DFT results

With MACE-MPA-0 (machine-learned potential), we obtain for VGe2 (space group P6222) (-2% biaxial strain in the (0001) plane) a strain energy per atom of 11.63 meV per atom and a direction-averaged in-plane stress σ_ip (positive for tension) of -6.726 GPa.
With HSE06+D3, we obtain for O1-NiO₂ (-0.8% uniaxial strain along [1-100]) a length of lattice vector a of 2.745 Å, a volumetric mass density of 4.993 g/cc, an average nearest-neighbor distance of 1.841 Å, a shortest Ni nearest-neighbour distance of 1.841 Å, a maximum distance from Ni to its first-shell neighbors of 1.846 Å and an average transverse strain of 0.246 %.
With r2SCAN+D3(BJ)-ATM+SOC, we obtain for La5Cd2Sn (space group I4/mcm) (-2.4% biaxial strain in the (001) plane) a near-Fermi-level density of states (DOS, window half-width ≈ 0.4 eV) of 1.245 states/eV per atom.
Calculations on MnGeO3 (space group Cmcm) with LDA+U (remark: not the ground state) yield a maximum site-projected spin moment of 4.483 μ_B. When MnGeO3 (orthorhombic, Pbca) is measured, the ordered moment is 4.37 μB (for Mn, 1.1 K, Mn I site).
With r2SCAN+D3(BJ), we obtain for W₂ReS₆ (space group P6̄m2) a volumetric mass density of 7.454 g/cc, an average nearest-neighbor distance of 2.398 Å, a length of lattice vector a of 3.182 Å, a c-axis lattice parameter of 18.96 Å and an average distance from the Re site to its 6 nearest neighbors of 2.379 Å.
Calculations on Gd₃S₂F₄ (space group I4/mmm) with r2SCAN (remark: doubtful: the run may have ended in a false, metastable or unconverged electronic or spin state) yield a total magnetic moment per atom of 2.30 μ_B/atom.
With HSE06, we obtain for HgZn₄Se₂Te₃ (space group R3m) a length of lattice vector a of 4.276 Å, a c-axis lattice parameter of 52.66 Å, a volumetric mass density of 5.990 g/cc and an average nearest-neighbor distance of 2.591 Å.
Calculations on chalcopyrite CuGaS2 (space group I-42d) with CHGNet 0.3.0 (machine-learned potential) yield an average volume per atom of 19.1 Å³ per atom. As measured, it has a volume of 18.75 Å³/atom (diffraction).
With evGW0@r2SCAN, we obtain for In₂CaF₄ (space group I4/mmm) a computed band gap E_g of 2.52 eV.
Calculations on Sr₂TaPt₄Si₃ (space group P4̄m2) with HSE06 yield a formation enthalpy of -0.87 eV/atom.
With TM, we obtain for Ba4Mg3Zn (space group P4/mmm) a near-Fermi-level density of states (DOS, window half-width ≈ 0.2 eV) of 0.881 states/eV per atom.
Calculations on Cd₃ZnS₃Se (space group P4/mmm) with PET-MAD-S 1.6 (machine-learned potential) yield a formation enthalpy of -0.67 eV/atom.
With r2SCAN, we obtain for Ga2GeO5 (space group Cmcm) a formation enthalpy of -1.96 eV/atom.
With rev-vdW-DF2, we obtain for Ag2TeCl6 (space group R3) (R3 order with 33% unlike pairs) (remark: doubtful: a label or description may not fit the structure that was computed) an average volume per atom of 26.3 Å³ per atom.
Calculations on Ag₄AlGaB₂S₈ (space group C2) with HSE06 yield an average volume per atom of 18.7 Å³ per atom.
With EAM (force field), we obtain for Ti₂Ni₇ (space group Fmmm) a lowest q = 0 optical phonon frequency ν_opt (minus sign if imaginary) of 74.18 cm^-1.